Simulation summary

Within HSE06, Mg2CaSrAg2Si2N6 (C2) is found to have an average volume per atom of 12.8 A^3/atom.
Within PBEsol+DMFT, VAg3F7 (Cm) (same cell size and shape as Ag3MnF7) is found to have a maximum PM-phase persistent d-shell moment of 1.952 μB and an instantaneous d-shell moment (maximum over sites) of 2.146 μB.
PtSSe (P3m1) (3 GPa) was studied in r²SCAN+D3(BJ), where its ΔV/V0 equals -7.774 %.
Within GAM, AlGa6As6Sb (R3m) (remark: doubtful: it includes the strain energy of another functional's geometry) is found to have a ΔHf of -0.17 eV/atom.
CoRuMo (Amm2) (+1% biaxial (001) strain at constant perpendicular cell length) was studied in r²SCAN, where its DOS within ~0.2 eV of EF equals 0.969 states/eV per atom, its strain energy equals 5.253 meV atom⁻¹ and its avg. in-plane stress (+ = tension) equals 6.502 GPa.
tetragonal IrTi ([001] axis strained uniaxially by -0.8%) was studied in HSE06, where its average volume per atom equals 14.7 A^3/atom. Measurements on unstrained IrTi (P4/mmm) find a volume of 14.74 Å³/atom (diffraction).
Within PBEsol, Zn2LuSbO6 (R3) is found to have an elastic modulus C13 of 109.3 GPa, an elastic modulus C33 of 220.6 GPa, an elastic modulus C44 of 70.34 GPa, a Poisson's ratio (Voigt–Reuss–Hill average) of 0.315, a longitudinal sound speed in the polycrystalline material of 5.881 km s⁻¹ and a shear sound speed (polycrystalline) of 3.054 km s⁻¹.
FeCuCl3Br (P1) was studied in HSE06 (remark: doubtful), where its harmonic mean of the directional hole effective masses equals 7.574 m_e.
Within r²SCAN, Pt4FeMn3 (P4/mmm) (same cell size and shape as Mn3FeCo4) is found to have a DOS within ~0.2 eV of EF of 0.697 states/eV per atom, a spin polarization near EF of -61.71 % and a largest local spin magnetic moment μ_spin of 3.810 μB.
Within PBEsol, CuPd2Ta (I4/mmm) is found to have a ΔHf of -0.35 eV/atom.
BaZrSn2O7 (C2) was studied in HSE06, where its average volume per atom equals 16.4 A^3/atom.
MoMnAs (P4/nmm) (-3% uniaxial strain along [100]) was studied in EV93, where its net magnetic moment μ equals 0.00 μ_B/atom.
Within HSE06, monoclinic Cu2SiS3 (10 GPa) is found to have an a-axis lattice constant of 6.132 Å, a lattice parameter b of 10.89 Å, a unit cell dimension c of 6.097 Å, a D_calc of 4.310 g/cc, a mean nearest-neighbor separation of 2.127 Å and a smallest first-neighbour distance of sulfur of 2.054 Å. Measurements on Cu2SiS3 (low-temperature form, Cc) find a = 5.29, c = 10.156 Å (298 K, on the paper's own axes). Measurements on Cu2SiS3 (low-temperature, Cc) at ambient pressure find a density of 3.63 g/cm³.
Within r²SCAN, RuTiAs2O8 (Amm2) is found to have a calculated electronic band gap of 0.00 eV.
Within HISS, Cr4Co2CAs (P-3m1) is found to have a calculated electronic band gap of 0.00 eV.
Within PBEsol+DMFT, BaRuO4 (I41/a) (on the lattice of CaRuO4) is found to have a calculated electronic band gap of 0.29 eV.